DFT results

According to GW (G0W0 from r2SCAN), Al2CS (space group P-4m2) (pressurized to 1.5 GPa) has a theoretical smallest direct gap of 2.475 eV.

According to DFT (PBEsol), NaCl-type CsF has a theoretical smallest direct gap of 5.632 eV.

According to r2SCAN0, BeO (space group P42/mnm) ((110) plane strained biaxially by +4.5%) has a theoretical smallest direct gap of 9.495 eV. When unstrained BeO (wurtzite, P63mc) is measured, the band gap is 10.6 eV.

According to HISS, BiNbO4 (space group Cmc21) (+1.5% [010] uniaxial strain) has a theoretical smallest direct gap of 4.521 eV, a ΔE vs. the undeformed cell of 1.083 meV/atom and a uniaxial stress (tension positive) of 1.738 GPa. As measured, unstrained BiNbO4 (P-1) has a band gap of 3.36 eV (powder, diffuse reflectance).

According to DFT (PBEsol), O6V2Zn (space group Amm2) (biaxially strained by +2% in the (001) plane, cell otherwise fixed) has a theoretical smallest direct gap of 1.624 eV. Experimentally, unstrained O6V2Zn (C2/m) has a smallest direct gap of 2.6 eV (powder, diffuse reflectance).

According to AM05, ClLaLiN (space group R3m) has a theoretical smallest direct gap of 2.521 eV.

At the hybrid DFT (HSE06) level, hexagonal O3Y2 (space group P-3m1) ((0001) plane strained biaxially by +2.4%) shows a theoretical smallest direct gap of 5.979 eV. As measured, unstrained O3Y2 (cubic, Ia-3) has a band gap of 5.6 eV.

At the hybrid DFT (HSE06) level, SrGeAs2O8 (space group C2/m) (on the lattice of SrGeP2O8) shows a theoretical smallest direct gap of 5.388 eV.

According to HSE12, F4InLi (space group Cmmm) has a theoretical smallest direct gap of 7.521 eV.

At the PBE0 level, ordered W0.75Mo0.25Se2 (space group P-6m2) ((0001) plane strained biaxially by +2.4%) shows a theoretical smallest direct gap of 2.184 eV.

According to DFT (LDA), B8 BaO (initial space group P63/mmc) has a theoretical smallest direct gap of 2.334 eV. Experimentally, BaO (NaCl type, Fm-3m) has a smallest direct gap of 3.98 eV (single crystal, 2 K, direct gap at X point).

According to hybrid DFT (HSE06), InS (space group Pnnm) ((001) plane strained biaxially by -0.5%) has a theoretical smallest direct gap of 2.566 eV. Experimentally, unstrained InS (orthorhombic, Pnnm) has a smallest direct gap of 2.58 eV (single crystal, 10 K, optical absorption).

At the OFR2 level, Ge4Hf4PdPt3 (space group P-43m) shows a theoretical smallest direct gap of 0.965 eV.

According to evGW0@r2SCAN, AsBa5P7 (space group Cm) (cell parameters taken from Ca5AsP7) has a theoretical smallest direct gap of 0.794 eV.

At the DFT (PBEsol) level, AlCdLiS3 (space group Cm) shows a theoretical smallest direct gap of 2.322 eV.

According to hybrid DFT (HSE06), Al6AsP5 (space group P-4m2) has a theoretical smallest direct gap of 2.210 eV.

According to RS-DDH, I4LiNa2Tl (space group Cmmm) has a theoretical smallest direct gap of 4.768 eV.

At the revM11 level, Ba2LaNbO6 (space group I4/m) (+1.6% [100] uniaxial strain) shows a theoretical smallest direct gap of 10.27 eV.

According to DD-RSH-CAM+SOC, Al5As7Ga2 (space group R3m) has a theoretical smallest direct gap of 2.111 eV.

According to DFT (PBEsol), SiGe (space group P63mc) (+1% biaxial strain in the (10-10) plane) has a theoretical smallest direct gap of 0.560 eV.

At the hybrid DFT (HSE06) level, Be3SeTe3Zn (space group R3m) shows a theoretical smallest direct gap of 2.465 eV.

At the r2SCANh level, cubic InN shows a theoretical smallest direct gap of 0.511 eV. In experiments on it, the band gap is 0.61 eV (zincblende, direct).

At the hybrid DFT (HSE06) level, AgCuHgS4Sn (space group I-4) (biaxially strained by +2.25% in the (001) plane, cell otherwise fixed) shows a theoretical smallest direct gap of 0.784 eV, a ΔE vs. the undeformed cell of 8.786 meV/atom and a mean in-plane stress (negative in compression) of 2.757 GPa.

According to TASK, AlCd3O6Sc (space group R3m) has a theoretical smallest direct gap of 2.034 eV.

According to hybrid DFT (HSE06), HgZn4Se2Te3 (space group R3m) has a theoretical smallest direct gap of 1.094 eV.

According to DFT (PBEsol), half-Heusler RuTeZr has a theoretical smallest direct gap of 1.170 eV.

According to AM05, Pb3ZnSe2Te2 (space group R-3m) (on the lattice of Pb3CdSe2Te2) has a theoretical smallest direct gap of 0.441 eV.

According to hybrid DFT (HSE06), Ag3Cd2BiO6 (space group C2/m) (-3% biaxial strain in the (010) plane) (remark: doubtful) has a theoretical smallest direct gap of 0.977 eV.

At the evGW0@r2SCAN level, CuPt-ordered In0.5Al0.5P (pressurized to 6 GPa) shows a theoretical smallest direct gap of 3.033 eV. Measurements on In0.5Al0.5P (alloy, F-43m) find a smallest direct gap of 2.61 eV (film, 6e+17 carriers per cm³, p-type cladding layer in laser structure, photoreflectance).

According to HISS, ordered In0.25Al0.75P (space group Pmm2) has a theoretical smallest direct gap of 2.495 eV.

According to MGGAC, N2WZn (space group P63/mmc) ((10-10) plane strained biaxially by -2.25%) has a theoretical smallest direct gap of 2.019 eV.

According to DFT (PBEsol), Al2BGaP4 (space group P3m1) ((0001) plane strained biaxially by +0.5%) has a theoretical smallest direct gap of 0.719 eV.